Computed values

With MACE-MPA-0 (machine-learned potential), we obtain for ScGdO3 (P3m1) (remark: without LO-TO splitting) a maximum zone-center phonon frequency (no LO-TO splitting) of 532 cm-1. In the lab, ScGdO3 (Pnma) shows a highest zone-centre phonon of 669 cm⁻¹ (single crystal, polarized Raman scattering at room temperature).

With PET-OMat-S (machine-learned potential), we obtain for ZrN (P63/mmc) (+0.75% biaxial strain in the (10-10) plane) (remark: without LO-TO splitting) a maximum zone-center phonon frequency (no LO-TO splitting) of 606 cm-1.

With PBEsol, we obtain for Sc3AlIn2N6 (P31m) (on the lattice of Ga3AlIn2N6) (remark: without LO-TO splitting) a maximum zone-center phonon frequency (no LO-TO splitting) of 742 cm-1.

With rev-vdW-DF2, we obtain for AlPS4 (I222) (+0.8% biaxial strain in the (001) plane) (remark: without LO-TO splitting) a maximum zone-center phonon frequency (no LO-TO splitting) of 560 cm-1.